Calculated properties

Zr₂NiCu in P2₁/m, no. 11, (010) surface, thickness t = 6.2 Å; HSE; density of states within about 0.2 eV of the Fermi energy 0.747 states/eV per atom
ordered Mg₀.₅Hg₀.₅S, (010)-oriented film, thickness t ≈ 9 Å (ordered-cell indices), Zn substitution at the outermost Hg sites; GGA-PBEsol; computed Eg (direct) 1.885 eV
Ca3Al2O6 in I4/mmm, (101) surface, 7.2 Å film; WC (remark: doubtful: it includes the strain energy of another functional's geometry); surface formation energy 1.09 J/m²
Au3Cu in Cmmm; EAM (force field); V/N 15.7 Å3/atom; vs experiment: Au3Cu (Pm-3m): volume = 15.58 Å³/atom (diffraction)
Cs₃FeBr₅ in I4/mcm, no. 140; r²SCAN; maximum local spin moment 3.509 μB
SrAg₃Ga₂ in C2/m, no. 12, (100) surface, thickness t = 14.8 Å; HSE; density of states within about 0.2 eV of the Fermi energy 0.337 states/eV per atom
Bi₂SbAs₅Te₆ in Pm, no. 6; r²SCAN; ρ 6.606 g/cm3; average nearest-neighbor distance 2.770 Å; a-axis length 7.163 Å; cell parameter along the b axis 4.161 Å; lattice parameter c 14.42 Å; ∠(a, c) of the conventional cell 100.7 deg
Ti2MoAu in P4/mmm, neutral Ti-on-Mo antisite, 32-atom cell; r²SCAN; density of states within about 0.4 eV of the Fermi energy 0.876 states/eV per atom
ordered Hf₀.₅Zr₁.₅SnN in P3m1, no. 156, neutral nitrogen vacancy defect (next to 3 Hf and 3 Zr), 32-atom cell, μi = μi(pure element); r²SCAN (remark: doubtful); defect formation energy 3.61 eV
VCoPtPd in I-4m2, no. 119, iron atom occupying a cobalt lattice site, on 1 of 8 sublattice sites; BEEF-vdW (remark: doubtful: it includes the strain energy of another functional's geometry); ΔE_sub -0.10 eV
ordered Zn₀.₅Cd₀.₅S₀.₂₅Se₀.₅Te₀.₂₅ in Amm2, no. 38; vdW-DF-C09; average electron effective mass 0.09 m₀
VSnS₂Se₂ in P-3m1, no. 164, indium atom occupying a tin lattice site, on 1 of 4 sublattice sites; rVV10; density of states within about 0.4 eV of the Fermi energy 0.531 states/eV per atom; DOS spin polarization near EF 54.20 %; net spin magnetization integrated over the cell 3.703 μB; maximum local spin moment 1.156 μB
fluorite-type AuIn₂, hafnium atom occupying an indium lattice site, x_Hf = 6.25%; OFR2; density of states within about 0.4 eV of the Fermi energy 0.372 states/eV per atom
MgLaCuGa₂ in I-4m2, no. 119, (100) surface, thickness t = 6.4 Å; r²SCAN; surface formation energy 1.24 J/m²
MgZn₂S₂Se in P3m1, no. 156, tellurium atom occupying a sulfur lattice site (site 4 of 4), on 1 of 16 sublattice sites; HSE; computed max. energy gap near EF 2.768 eV; computed E_gap (HOMO-LUMO) 2.768 eV
W₂Mo₅C₇ in P-6m2, no. 187, tantalum atom occupying a molybdenum lattice site (site 1 of 3), x_Ta = 20%; MGGAC; density of states within about 0.4 eV of the Fermi energy 0.255 states/eV per atom
TiCoPtAl in I-4m2, no. 119; AM05+SOC; computed VBM–CBM gap 0.00 eV
As₂Sb₂Te₂Se in P2₁/m, no. 11; rVV10; Te–neighbour distance averaged over the 6 closest atoms 3.193 Å; Se–neighbour distance averaged over the 6 closest atoms 3.147 Å
MgIn₂Se₄ in P-42m, no. 111, neutral magnesium vacancy defect, periodic cell with 28 atoms; r²SCAN; computed max. energy gap near EF 0.801 eV; computed E_gap (HOMO-LUMO) 0.801 eV
Pt5Cu4 in P1, neutral Pt vacancy (site 5 of 5), 36-atom cell; HSE; density of states within about 0.4 eV of the Fermi energy 0.537 states/eV per atom
ZrNiSi in I4/mmm; BEEF-vdW; density of states within about 0.2 eV of the Fermi energy 0.682 states/eV per atom
Pt4PdCu4 in I4/mmm; EAM (force field); bulk modulus B 200 GPa
Ba₂MgCu₃As₄ in P-4m2, no. 115; r²SCAN; a-axis length 4.473 Å; lattice parameter c 10.47 Å
MgCu₆Zn₆ in P6/mmm, no. 191, neutral magnesium antisite on the zinc site (15-fold site), 39-atom cell, μi = μi(pure element); GGA-PBEsol; defect formation energy -0.19 eV